HSE06 predicts that Fe2Ir5 (Immm) (remark: not the ground state) has a magnetization M of 0.9 μ_B/atom.

PBEsol predicts that FeCo3Al2 (P4/mmm) (-0.5% uniaxial strain along [001]) has a magnetization M of 0.8 μ_B/atom.

SOGGA11 predicts that Nb₂S₅Se₃V₂ (Pm) (opposite spins on successive (001) layers) has a magnetization M of 0.1 μ_B/atom.

r2SCAN gives Cu2Cr3TaS8 (R-3m) (spins up-up-down) a magnetization M of 0.2 μ_B/atom.

WC gives NiPt₇ (Fm-3m) a magnetization M of 0.2 μ_B/atom.

TM gives MnPd2Li (Fm-3m) (on the lattice of MnPd2Ga) a magnetization M of 1.1 μ_B/atom.

LDA+SOC predicts that FeZn₃Zr₂ (P6₃/mmc) has a magnetization M of 0.1 μ_B/atom.

PBEsol predicts that TiV3Sn2Ge2 (P3m1) has a magnetization M of 0.0 μ_B/atom.

PBEsol predicts that Co₃Mn₂Ni₂Pt (Pmm2) has a magnetization M of 0.9 μ_B/atom.

rSCAN predicts that IrTl2BiO8 (Cmmm) has a magnetization M of 0.2 μ_B/atom.

HSE12s gives Co₅Si₄W (P4/mmm) a magnetization M of 0.7 μ_B/atom.

HSEsol gives Hg₃MnSe₄ (P-43m) ((111) plane strained biaxially by +1%, remaining dimensions unchanged) a magnetization M of 0.6 μ_B/atom.

rVV10 predicts that USnS (P4/nmm) has a magnetization M of 0.8 μ_B/atom.

rev-vdW-DF2 gives CrSBr (chromium sulfide bromide) (Pmmn) (lattice fixed to that of CrSCl) a magnetization M of 1.0 μ_B/atom. In experiments on unstrained CrSBr (orthorhombic layered van der Waals, Pmmn), the saturation moment per atom is 0.9167 μB (single crystal, in a saturating field, magnetization).

LDA predicts that CuSb₂U (P4/nmm) has a magnetization M of 0.6 μ_B/atom.

PBEsol predicts that Au₃MgMn (P2₁/m) (lattice fixed to that of MnAu₃Al) has a magnetization M of 0.8 μ_B/atom.

HISS predicts that C₄Cr₂NbTa (P2/m) has a magnetization M of 0.7 μ_B/atom.

LDA predicts that Fe5Pb (P-3m1) has a magnetization M of 1.9 μ_B/atom.

rSCAN predicts that B₂CrGaO₆ (R-3) has a magnetization M of 0.3 μ_B/atom.

BEEF-vdW gives CaFeIrGe2 (I-4m2) a magnetization M of 0.2 μ_B/atom.

r2SCAN gives SrCoSb (P63/mmc) (on the lattice of SrPdSb) a magnetization M of 0.6 μ_B/atom.

BLYP predicts that Mn2Zn5Ga (Pbam) has a magnetization M of 0.7 μ_B/atom.

PBEsol+U predicts that HO₂SrV (P4/mmm) has a magnetization M of 0.0 μ_B/atom.

HSE06 gives CrCs₂H₆Li (P-3m1) (FM) a magnetization M of 0.3 μ_B/atom.